Calculated properties

Formula, Symmetry, Case, Method, Remark, Result, lab value
ordered Cd0.25Mg0.25Zn0.5Te, "I-4, #82", -, evGW0@PBEsol, -, "computed direct gap E_g,dir 2.332 eV", -
Hf2TiCN2, "I4/mmm, #139", -, r²SCAN, -, electronic density of states near the Fermi level (within about 0.2 eV) 0.261 states/eV per atom; Drude plasma energy ħω_p averaged over directions 6.195 eV; intraband plasma frequency ω_p (E ∥ ab) 7.181 eV; c-axis Drude plasma frequency 3.468 eV; direction-averaged ρλ 10.40 10⁻¹⁶ Ω m²; basal-plane ρλ 8.046 10⁻¹⁶ Ω m², -
BaAl2PtSi, "I4mm, #107", -, optB86b-vdW, -, cell volume per atom 21 Å^3/atom, -
ZrAl2, P6/mmm, -, GGA-PBEsol, -, minimum optical phonon frequency ω_min at the Γ point (imaginary modes negative) 141.7 cm⁻¹, -
Ni8Al3C, "P422, #89", -, BEEF-vdW, -, cell volume per atom 12 Å^3/atom, -
Sc4As3Te, Cmmm, -, HSE, -, E_f -1.6 eV atom⁻¹, -
3R-MoS2, R3m, -, HSE, -, "computed direct gap E_g,dir 2.158 eV", -
Sn2SiGe3, "P3m1, #156", -, HSE, doubtful: it includes the strain energy of another functional's geometry, E_f 0.1 eV atom⁻¹, -
beta-copper aluminum dioxide, -, -, r²SCAN, -, cell volume per atom 11 Å^3/atom, CuAlO2 (R-3m): volume 10.04 Å³/atom (diffraction)
GaAl3N3As, "R3m, #160", -, GGA-PBEsol, -, cell volume per atom 13 Å^3/atom, -
Au2AgAl, "P4/mmm, #123", -, GGA-PBEsol, -, c33 151.8 GPa; c44 59.79 GPa; Drude plasma energy ħω_p averaged over directions 7.674 eV; intraband plasma frequency ω_p (E ∥ ab) 7.946 eV; c-axis Drude plasma frequency 7.101 eV; direction-averaged ρλ 10.33 10⁻¹⁶ Ω m², -
NaCl-type barium monoselenide, -, -, PET-OMat-S (machine-learned potential), -, direction-averaged lattice contribution to the thermal conductivity at 300 K 6.448 W m-1 K-1; directionally averaged lattice thermal conductivity at 300 K without isotope scattering 6.576 W m-1 K-1, -
KFe2IO6, R3, -, HSE, -, cell volume per atom 13 Å^3/atom, -
SrCuH4, "I4/mcm, #140", -, GGA-PBEsol, -, minimum optical phonon frequency ω_min at the Γ point (imaginary modes negative) -298.1 cm⁻¹, -
V2CuS4, "Imm2, #44", under an applied pressure of 5 GPa, r²SCAN, -, electronic density of states near the Fermi level (within about 0.2 eV) 0.628 states/eV per atom, -
ordered LiGaSe0.5S0.5Te, "P1, #1", -, GGA-PBEsol, -, computed electronic band gap 1.9 eV, -
CuAu-ordered Ga0.5Al0.5N, -, under an applied pressure of 12 GPa, WC, -, cell volume per atom 10 Å^3/atom, -
In2Al3As3Bi2, "Imm2, #44", -, vdW-DF-cx, -, electronic density of states near the Fermi level (within about 0.2 eV) 0.078 states/eV per atom, -
SrPb4Se5, "Immm, #71", same cell size and shape as SrSn4Se5, HSE, -, "computed direct gap E_g,dir 1.239 eV", -
Y2BiTe, "R-3m, #166", -, r²SCAN, -, electronic density of states near the Fermi level (within about 0.2 eV) 0.413 states/eV per atom; Fermi-surface average of v_F 6.534 10⁵ m/s, -
ordered In0.75Ga0.25As0.25P0.25Sb0.5, "Cm, #8", -1% (001) biaxial strain, mBJ, -, "computed direct gap E_g,dir 0.183 eV", -
MgCdCuInSe4, "Cm, #8", -, optB88-vdW, -, E_f -0.7 eV atom⁻¹, -
Ga3P2As, "I-4m2, #119", -2% (001) biaxial strain, GGA-PBEsol, -, E_strain 7.747 meV per atom; half-trace of the in-plane stress tensor (compression negative) -2.841 GPa, -
Mo2Co, "I4/mcm, #140", -, EAM (force field), -, incompressibility 252 GPa, -
TiSi2-type RuAl2, -, -, TPSSh, -, "computed direct gap E_g,dir 1.733 eV", -
Ba2TiMnO6, Fm-3m, on the lattice of Ba2ZrMnO6, GGA-PBEsol, -, largest on-site spin moment 2.526 μ_B, -
ordered AlAs0.75Sb0.25, "Pmm2, #25", under an applied pressure of 6 GPa, PET-OMAD-S+D3(BJ) (machine-learned potential), -, direction-averaged lattice contribution to the thermal conductivity at 300 K 17.56 W m-1 K-1; directionally averaged lattice thermal conductivity at 300 K without isotope scattering 17.66 W m-1 K-1, -
cubic perovskite SrFeO3, Pm-3m, +3% biaxial strain in the (110) plane, r²SCAN, -, cell volume per atom 12 Å^3/atom, -
Sr8PtAu, C2/m, -, HSE, -, electronic density of states near the Fermi level (within about 0.4 eV) 0.780 states/eV per atom; maximum zone-centre vibrational frequency of the computational cell 123.9 cm⁻¹; mixing energy relative to Sr4Pt and Sr4Au in the P2/m structure 1.136 meV per atom, -
BaCdAg2Zn, "F222, #22", -, GGA-PBEsol, doubtful: it relaxed to a cell whose proportions differ from the given one's by over 8%, computed electronic band gap 0.0 eV, -
Ti4ZnCoN2, Amm2, +2.4% biaxial strain in the (010) plane, GGA-PBEsol, without LO-TO splitting, highest phonon wavenumber at q = 0 (without LO–TO splitting) 632 cm⁻¹, -
La2Ag2O5, C2/m, at 8 GPa, r²SCAN, -, lattice constant a 12.54 Å; b-axis lattice constant 4.174 Å; lattice parameter c 5.137 Å; crystallographic density D_x 7.488 g/cm³; mean nearest-neighbour distance 2.135 Å; shortest Ag–neighbor distance in the first coordination shell 2.070 Å, -